Q: What does DFT (PBEsol) give for CuCrS₂ [R3m, #160]?
A: The highest spin magnetic moment among all atomic sites is 2.815 Bohr magnetons.
When CuCrS2 (R3m) is measured, the ordered moment is 2.37 μB (for Cr, by neutron diffraction).

Task: estimate the DFT (PBEsol) result for La-site Ba (site 2 of 2) in LiLa₄AuO₈ [Cmmm, #65] (on 1 of 8 sublattice sites).
Answer: highest spin magnetic moment among all atomic sites 0.063 Bohr magnetons

Q: What does DFT (PBE) give for calcite-type CoCO₃?
A: The highest spin magnetic moment among all atomic sites is 2.576 Bohr magnetons.

Task: estimate the r2SCAN meta-GGA result for a (0001)-oriented surface of Pr₂O₃ [P3̄m1, #164] (film thickness 5.9 Å).
Answer: highest spin magnetic moment among all atomic sites 1.863 Bohr magnetons

Q: What does DFT (PBEsol) give for a (100)-oriented surface of TiVO₄ [Pmn2₁, #31] (film thickness 3.7 Å)?
A: The highest spin magnetic moment among all atomic sites is 0.554 Bohr magnetons.

Q: What does r2SCAN meta-GGA give for a neutral Sn vacancy in SnO2 [I-42d] (24-atom cell) (remark: doubtful)?
A: The highest spin magnetic moment among all atomic sites is 0.868 Bohr magnetons.

Q: What does DFT (PBEsol) give for Ga-site Cd in GaAl₂N₃ [P3m1, #156] (on 1 of 4 sublattice sites)?
A: The highest spin magnetic moment among all atomic sites is 0.211 Bohr magnetons.

Task: estimate the HSE03 result for TiTaO₄ [I4₁md, #109].
Answer: highest spin magnetic moment among all atomic sites 0.670 Bohr magnetons